When Fe2Ni4GeSi (P4/mmm) (+2% biaxial strain in the (001) plane) is calculated with LDA, the lattice parameter a is 3.571 angstrom, the unit-cell edge length c is 6.737 angstrom, the crystallographic density Dx is 8.646 g/cm³, the mean nearest-neighbour distance is 2.439 angstrom, the min. Fe–1NN distance is 2.424 angstrom and the longest Fe–X distance (X = first-shell neighbor) is 2.525 angstrom.
We ran LDA on Nb3Co3Ge2Si (P-62m, no. 189) (-3% (10-10) biaxial strain) and found that its DOS near EF (about ±0.2 eV) is 0.858 states/eV per atom and its maximum spin magnetic moment on a single atom is 0.000 μ_B.
Experimentally, Ag3In (Pm-3m) has a volume of 17.79 Å³/atom (diffraction). We ran PBEsol on Ag3In (P-3m1, no. 164) and found that its volume is 18.2 A^3/atom.
When AlBiO4 (P3221, no. 154) is calculated with HSE06@PBE, the theoretical Eg is 2.81 eV.
We ran PBE on Au4Cu2Pd3In3 (P3m1) and found that its enthalpy of formation is 0.01 eV per atom.
When GeC (P3m1, no. 156) (-1.5% (0001) biaxial strain) is calculated with GFN1-xTB (tight binding), the E_strain is 6.898 meV/atom and the mean in-plane stress σ∥ (positive = tensile) is -6.088 GPa.
We ran PBEsol on PdNi6Al (P4/mmm, no. 123) (-1.6% (001) biaxial strain) and found that its strain along the (001) plane normal is 2.039 %.
In experiments on MgS (Fm-3m), the bulk modulus is 78.9 GPa. We ran PBE+SOC on zincblende MgS and found that its bulk modulus K is 53 GPa.